Computed values

Formula, Space group, System, Method, Result, observed
rhombohedral Sn₂ZrSe₆, "R3̄, No. 148", -2.4% biaxial strain in the (0001) plane, r2SCAN+D3(BJ), lattice constant a 6.473 Å; lattice parameter c 19.09 Å; theoretical density 5.771 g cm⁻³; average nearest-neighbour interatomic distance 2.691 Å; minimum first-shell coordination distance d_min of Se 2.690 Å; longest Se–X distance (X = first-shell neighbor) 2.700 Å, -
tetragonal AgAlSnS₄, "I4̄, No. 82", -0.8% biaxial strain in the (001) plane, r2SCAN, lattice constant a 5.741 Å; lattice parameter c 10.21 Å; theoretical density 3.768 g cm⁻³; average nearest-neighbour interatomic distance 2.324 Å; minimum first-shell coordination distance d_min of Sn 2.414 Å; longest Sn–X distance (X = first-shell neighbor) 2.414 Å, -
hexagonal LaPtSn, "P6̄m2, No. 187", -3.6% biaxial strain in the (11-20) plane, r2SCAN, lattice constant a 4.618 Å; lattice parameter c 3.800 Å; theoretical density 10.34 g cm⁻³; average nearest-neighbour interatomic distance 2.830 Å; minimum first-shell coordination distance d_min of Pt 2.699 Å; longest Pt–X distance (X = first-shell neighbor) 2.729 Å, -
Pt3SSe2Te3, P3m1, -, rVV10, lattice constant a 3.959 Å; lattice parameter c 15.67 Å; theoretical density 9.043 g cm⁻³; average nearest-neighbour interatomic distance 2.637 Å, -
rhombohedral ZnSiAs₂, "R3m, No. 160", -, r2SCAN, lattice constant a 3.956 Å; lattice parameter c 19.28 Å; theoretical density 4.638 g cm⁻³; average nearest-neighbour interatomic distance 2.355 Å; minimum first-shell coordination distance d_min of Si 2.283 Å; longest Si–X distance (X = first-shell neighbor) 2.486 Å, "ZnSiAs2 (chalcopyrite, I-42d): density 4.7 g/cm³"
MgPbSnS3, P3m1, -, r2SCAN, lattice constant a 3.991 Å; lattice parameter c 9.991 Å; theoretical density 5.379 g cm⁻³; average nearest-neighbour interatomic distance 2.792 Å, -
monoclinic Co₅Ge, "P2/m, No. 10", -, r2SCAN, lattice constant a 3.594 Å; unit cell dimension b 3.607 Å; lattice parameter c 5.534 Å; theoretical density 8.986 g cm⁻³; average nearest-neighbour interatomic distance 2.470 Å; average distance from Ge to its 12 nearest neighbors 2.543 Å, -
orthorhombic Ga₅Sb₃Te₃, "Pmm2, No. 25", -, r2SCAN, lattice constant a 4.282 Å; unit cell dimension b 12.84 Å; lattice parameter c 6.115 Å; theoretical density 5.415 g cm⁻³; average nearest-neighbour interatomic distance 2.624 Å; average distance from Ga to its 4 nearest neighbors 2.651 Å, -
rhombohedral Na₂PbSnCl₆, "R3, No. 146", -1% uniaxial strain along [0001], r2SCAN, lattice constant a 7.315 Å; lattice parameter c 18.48 Å; theoretical density 3.400 g cm⁻³; average nearest-neighbour interatomic distance 2.728 Å; minimum first-shell coordination distance d_min of Cl 2.702 Å; longest Cl–X distance (X = first-shell neighbor) 3.061 Å, -
orthorhombic GaAl₃P₂As₂, "Pmm2, No. 25", -, r2SCAN, lattice constant a 3.941 Å; unit cell dimension b 3.941 Å; lattice parameter c 11.12 Å; theoretical density 3.484 g cm⁻³; average nearest-neighbour interatomic distance 2.404 Å; minimum first-shell coordination distance d_min of Al 2.380 Å, -
orthorhombic SiSe₂, "Ibam, No. 72", -, HSE06+D3, lattice constant a 5.890 Å; unit cell dimension b 10.43 Å; lattice parameter c 5.853 Å; theoretical density 3.436 g cm⁻³; average nearest-neighbour interatomic distance 2.275 Å; minimum first-shell coordination distance d_min of Se 2.275 Å, "a = 6.003 Å (quoted from Pearson's Handbook, on the paper's own axes), density 3.65 g/cm³"
orthorhombic Zn₄SeTe₃, "Pmm2, No. 25", -, r2SCAN, lattice constant a 4.251 Å; unit cell dimension b 8.505 Å; lattice parameter c 5.983 Å; theoretical density 5.553 g cm⁻³; average nearest-neighbour interatomic distance 2.556 Å, -